{"formula": "full-Heusler Rh2MnSn", "measured": "volume = 15.20 Å³/atom (diffraction)", "xc": "vdW-DF2", "V/N [Å3/atom]": 17}
{"formula": "LaV2Al20", "sg": "Fd-3m, no. 227", "measured": "volume = 16.99 Å³/atom (293 K, diffraction)", "xc": "vdW-DF2", "V/N [Å3/atom]": 18}
{"formula": "c-In2O3", "measured": "volume = 12.94 Å³/atom (diffraction)", "xc": "optB88-vdW", "V/N [Å3/atom]": 13}
{"formula": "Tl2Cd2(SO4)3", "sg": "P213", "measured": "volume = 14.69 Å³/atom (diffraction)", "xc": "r²SCAN+rVV10", "V/N [Å3/atom]": 14}
{"formula": "Pb2NbO2(SeO3)2Cl", "sg": "P21, no. 4", "measured": "volume = 16.40 Å³/atom (293 K, diffraction)", "xc": "RPBE", "remark": "it relaxed far from the starting structure", "V/N [Å3/atom]": 19}
{"formula": "Au2HfAl", "sg": "Fm-3m, no. 225", "xc": "optB86b-vdW", "V/N [Å3/atom]": 18}
{"formula": "Zr5Pb3", "sg": "P63/mcm, no. 193", "measured": "volume = 23.04 Å³/atom (diffraction)", "xc": "vdW-DF-cx", "V/N [Å3/atom]": 23}
{"formula": "monoclinic TlGaSe2", "sg": "C2/c", "measured": "volume = 28.00 Å³/atom (diffraction)", "xc": "MS2", "V/N [Å3/atom]": 28}
{"formula": "La5Si3", "sg": "I4/mcm, no. 140", "measured": "volume = 28.05 Å³/atom (diffraction)", "xc": "r²SCAN+D4", "V/N [Å3/atom]": 28}
{"formula": "Cs2AgVS4", "sg": "Fddd, no. 70", "measured": "volume = 30.87 Å³/atom (diffraction)", "xc": "r²SCANh", "V/N [Å3/atom]": 32}
{"formula": "skutterudite CoSb3", "measured": "volume = 23.69 Å³/atom (diffraction)", "xc": "DFT (LDA)", "V/N [Å3/atom]": 22}
{"formula": "natrotantite (Na2Ta4O11)", "measured": "volume = 11.99 Å³/atom (diffraction)", "xc": "r²SCAN+D4", "V/N [Å3/atom]": 12}
{"formula": "monoclinic ZrO2", "sg": "P21/c, no. 14", "measured": "volume = 11.70 Å³/atom (diffraction)", "xc": "DFT (PBEsol)", "V/N [Å3/atom]": 12}
{"formula": "beta-GeS2", "sg": "P21/c, no. 14", "measured": "volume = 25.78 Å³/atom (diffraction)", "xc": "MS2", "V/N [Å3/atom]": 29}
{"formula": "MAX-phase Ti2GaN", "xc": "r²SCAN0", "V/N [Å3/atom]": 13}
{"formula": "ThCr2Si2-type BaPd2As2", "sg": "I4/mmm, no. 139", "xc": "DFT (r2SCAN)", "V/N [Å3/atom]": 21}